DFT (r2SCAN) gives SrWO3 (space group Pm-3m) a density of 8.421 g/cm³, a mean distance to the nearest neighbour of 2.154 Å, a lattice constant a of 3.979 Å and a mean distance from W to its 6 nearest neighbours of 1.989 Å. As measured, BaTiO3 (P4mm) has a formation enthalpy of -1660 kJ/mol (298 K, Barin's thermochemical tables). MACE-MPA-0 (machine-learned potential) gives tetragonal BaTiO3 (space group P4mm) a formation energy of -3.23 eV/atom. DFT (r2SCAN) predicts that rhombohedral SnGe4SSe4 (space group R3m) (uniaxial ε_[0001] = -3%, ε⊥ = 0) has a lowest optical phonon at the zone centre (negative if imaginary) of 39.20 cm⁻¹. MACE-MPA-0 (machine-learned potential) predicts that Li2MgBr4 (space group Cmmm) (+1.5% shear strain between [100] and [001]) has a lowest optical phonon at the zone centre (negative if imaginary) of 58.42 cm⁻¹. r²SCAN+SOC gives tetragonal lead(IV) sulfide (space group I4/mcm) (+3.6% [100] uniaxial strain) a volume of 24.0 Å³/atom. TM gives monoclinic yttrium bismuth oxide Y3Bi5O4 (space group C2) (remark: doubtful: it includes the strain energy of another functional's geometry) a formation energy of -1.55 eV/atom. DFT (PBEsol) predicts that triclinic AlGaCu2S3Se (space group P1) (keeping the Cu2InAlS3Se lattice) has a computed smallest direct gap of 0.731 eV. TASK predicts that Ge3Sn4 (space group R3m) has a computed band gap of 0.00 eV. r²SCAN+D3(BJ) predicts that triclinic TiHfS2Se2 (space group P1) has a volume of 22.2 Å³/atom. mBJ gives monoclinic calcium magnesium rubidium iodide CaMgRb2I6 (space group Pm) an electron effective mass of 0.72 m_e. Measurements on MoN (P63mc) find a volume of 10.01 Å³/atom (diffraction). DFT (r2SCAN) predicts that δ1-molybdenum mononitride has a volume of 10.1 Å³/atom. HISS gives trigonal intermetallic Mo2Ru3Ni (space group P3m1) (+2.25% [11-20]/[1-100] shear strain) a computed band gap of 0.00 eV. hybrid DFT (HSE06) predicts that LaCoNiAs2 (space group I-4m2) (-3% uniaxial strain along [001], other dimensions held) has a computed band gap of 0.00 eV. Measurements on Zn2Mg (P63/mmc) find a volume of 16.23 Å³/atom (diffraction). r²SCAN+SOC gives C15 Zn2Mg (space group Fd-3m) a volume of 16.0 Å³/atom. r²SCAN+SOC predicts that cubic intermetallic YPdAg4 (space group F-43m) has a formation energy of -0.23 eV/atom. SevenNet-0 (machine-learned potential) predicts that tetragonal intermetallic Zr2AuCd (space group P4mm) has a lowest optical phonon at the zone centre (negative if imaginary) of 68.46 cm⁻¹. DFT (PBEsol) gives cubic copper gold iodide CuAu3I4 (space group P-43m) a volume of 30.7 Å³/atom. DFT (r2SCAN) predicts that orthorhombic scandium nickel germanide Sc2Ni2Ge (space group Immm) ((010) plane strained biaxially by +1%) has a lowest optical phonon at the zone centre (negative if imaginary) of 119.9 cm⁻¹. hybrid DFT (HSE06) gives monoclinic Ca2N2H (space group C2/c) a formation energy of -0.53 eV/atom. hybrid DFT (HSE06) predicts that orthorhombic Ba4SeS2Te (space group Pmmm) has a computed smallest direct gap of 2.639 eV. DFT (r2SCAN) gives trigonal TaW2Si2C5 (space group P3m1) a lowest optical phonon at the zone centre (negative if imaginary) of 53.97 cm⁻¹. N12 gives cubic Ba3AsCl3 (space group Pm-3m) a lowest optical phonon at the zone centre (negative if imaginary) of 15.18 cm⁻¹ and a birefringence (extraordinary less ordinary index) of 0.000. MACE-MPA-0 (machine-learned potential) gives tetragonal BSi2As (space group I-42d) ((001) plane strained biaxially by -1.5%) an energy relative to the unstrained cell of 2.638 meV/atom and a mean in-plane stress, positive in tension of -1.785 GPa. DFT (PBEsol) gives beta-sodium disulfide (space group P6_3/mmc) ((0001) plane strained biaxially by +1%) an energy relative to the unstrained cell of 0.599 meV/atom and a mean in-plane stress, positive in tension of 0.727 GPa.